First-principles data

HSE06 run on ordered Sn0.5Ge0.5Se (P2_1/c), 2D sheet, 1 layer finished: theoretical min. direct gap = 1.948 eV
r2SCAN run on (010)-oriented ordered Cd0.2Hg0.8S0.2Se0.8 surface (Imm2), 4.3 Å film finished: theoretical min. direct gap = 1.434 eV
HISS run on YHBrI (P6_3mc), 2D sheet, 3 layers finished: theoretical min. direct gap = 4.516 eV
SCAN run on (010)-oriented baddeleyite TiO2 surface, 4.9 Å film finished: theoretical min. direct gap = 3.268 eV [experiment: bulk TiO2 (anatase, I41/amd): smallest direct gap 3.5 eV]
HSE06 run on LaTaN2O (P21/m), (010) surface, 5.8 Å film finished: theoretical min. direct gap = 3.385 eV [experiment: bulk LaTaN2O (alloy, Imma): band gap 2.0 eV (optical measurement)]
HSE06 run on (010)-oriented Y2CrMoCSi2 surface (Cm), 3.7 Å film (remark: doubtful) finished: theoretical min. direct gap = 0.246 eV
N12-SX run on (010)-oriented Mg2Nb2O7 surface (C2/m), 8.7 Å film finished: theoretical min. direct gap = 5.543 eV
HSE06 run on (11-20)-oriented CsYSnCl6 surface (P312), 10.8 Å film finished: theoretical min. direct gap = 4.700 eV
HSE06 run on (001)-oriented Pb2O3 surface (Pnma), 8.8 Å film finished: theoretical min. direct gap = 1.876 eV
vdW-DF3-opt1 run on (010)-oriented Cs2SnZn2Te4 surface (C2/m), 9.0 Å film finished: theoretical min. direct gap = 1.080 eV
r2SCAN run on CsBr, (10-10) film, about 13 Å thick, with Rb for the outermost Cs finished: theoretical min. direct gap = 4.618 eV
vdW-DF3-opt1 run on CsTlF2 (C2/m) finished: theoretical min. direct gap = 3.804 eV
MS2 run on (010)-oriented LiSnBr3 surface (P2_1/m), 6.5 Å film finished: theoretical min. direct gap = 2.338 eV
r2SCAN+D3(BJ) run on HfZrSnS6 (R3), 2D sheet, 3 layers finished: theoretical min. direct gap = 1.368 eV
HSE12 run on (010)-oriented BaTeI surface (Immm), 16.2 Å film finished: theoretical min. direct gap = 2.175 eV
TM run on (001)-oriented In2S2Se surface (C2/c), 11.9 Å film finished: theoretical min. direct gap = 1.367 eV